Bi2Te3 in R-3m, sheet, 2 layers
functional: LDA
theoretical lowest direct band-gap energy E_dir: 0.551 eV
observed: bulk Bi2Te3 (R-3m): smallest direct gap 0.18 eV

B1 ZnO(001) surface, 4.3 Å thick
functional: HSE06@PBE
theoretical lowest direct band-gap energy E_dir: 3.772 eV
observed: bulk ZnO (P63mc): band gap 3.37 eV (powder, 10 K, photoluminescence)

Cd2Zn2S3Te(11-20) surface in P3m1, No. 156, 10.1 Å thick
functional: PBE0+D3(BJ)
theoretical lowest direct band-gap energy E_dir: 2.736 eV

WMoS2Se2 in Pm, No. 6
functional: HSE06@PBE
theoretical lowest direct band-gap energy E_dir: 1.728 eV
observed: WMoS2Se2 (alloy, P63/mmc): optical gap 1.74 eV (nanostructure, UV-Vis absorbance)

Ga3P2As(11-20) surface in P3m1, No. 156, 7.8 Å thick
functional: HSE06@PBE
theoretical lowest direct band-gap energy E_dir: 2.234 eV

YScN2(110) surface in P4/mmm, No. 123, 9.5 Å thick
functional: HSE03
theoretical lowest direct band-gap energy E_dir: 0.927 eV

rhombohedral Al4C3 in R-3m, No. 166
functional: HSEsol
theoretical lowest direct band-gap energy E_dir: 2.897 eV

Rb3Bi(0001) surface in P6_3/mmc, No. 194, 11.6 Å thick
functional: revPBE+D3(BJ)
remark: doubtful: the gap is so narrow that the bands may be crossed or inverted
theoretical lowest direct band-gap energy E_dir: 0.257 eV

MgHgTe2(11-20) surface in R3m, No. 160, 6.9 Å thick
functional: HSE06@PBE
theoretical lowest direct band-gap energy E_dir: 1.974 eV

SnSi2C3(100) surface in Imm2, No. 44, 9.7 Å thick
functional: rSCAN
theoretical lowest direct band-gap energy E_dir: 0.832 eV

Sn3Se2S4 in P-1, sheet, 1 layer
functional: HSE06@PBE
theoretical lowest direct band-gap energy E_dir: 2.296 eV

Cs2O in R-3m, No. 166
functional: HSE06@PBE
theoretical lowest direct band-gap energy E_dir: 2.371 eV
observed: smallest direct gap 2.2 eV (powder, 4.2 K, optical absorption)

sapphire (Al2O3)
functional: PBE0@PBE
theoretical lowest direct band-gap energy E_dir: 8.471 eV
observed: band gap 9.0 eV (sapphire)

layered hexagonal AlN in P63/mmc, (0001) surface, 12.6 Å film
functional: HSE06@PBE
theoretical lowest direct band-gap energy E_dir: 4.492 eV
observed: AlN (F-43m): smallest direct gap 5.93 eV (film, spectroscopic ellipsometry)

NaLiSiH6 in F-43m, (110) surface, 10.0 Å film
functional: HSE06@PBE
theoretical lowest direct band-gap energy E_dir: 2.876 eV

alpha-Ga2O3(0001) surface, 9.1 Å thick
functional: HSE06@PBE
theoretical lowest direct band-gap energy E_dir: 4.348 eV
observed: bulk Ga2O3 (α (corundum), R-3c): smallest direct gap 5.3 eV

rutile-type ZrO2(100) surface, 9.8 Å thick
functional: HSE06@PBE
theoretical lowest direct band-gap energy E_dir: 5.876 eV
observed: bulk ZrO2 (monoclinic, P21/c): smallest direct gap 5.3 eV (electron energy loss spectroscopy)

Zr2SnSiO8 in I-4m2
functional: HSE06@PBE
theoretical lowest direct band-gap energy E_dir: 5.185 eV

wurtzite AlSb(11-20) surface in P6_3mc, No. 186, 4.4 Å thick
functional: PBE+D3(BJ)
theoretical lowest direct band-gap energy E_dir: 1.582 eV
observed: AlSb (F-43m): smallest direct gap 2.22 eV (single crystal, 300 K, p-type, electroreflectance)

1T-HfSe2 in P-3m1, No. 164, free-standing 2D crystal, 3 monolayers
functional: HSE06
theoretical lowest direct band-gap energy E_dir: 2.176 eV
observed: bulk HfSe2 (1T, P-3m1): smallest direct gap 2.02 eV (reflectivity)

SnGe3 in R3m, (11-20) surface, 6.3 Å film, hydrogen-capped
functional: PBE
theoretical lowest direct band-gap energy E_dir: 1.396 eV

ScY2AlO6(11-20) surface in P-6m2, No. 187, 7.1 Å thick
functional: HSEsol
theoretical lowest direct band-gap energy E_dir: 4.615 eV

rocksalt LiH(110) surface, 11.4 Å thick
functional: HSE06
theoretical lowest direct band-gap energy E_dir: 4.116 eV

Mg2ZnO3 in Immm, No. 71
functional: SCAN
theoretical lowest direct band-gap energy E_dir: 3.955 eV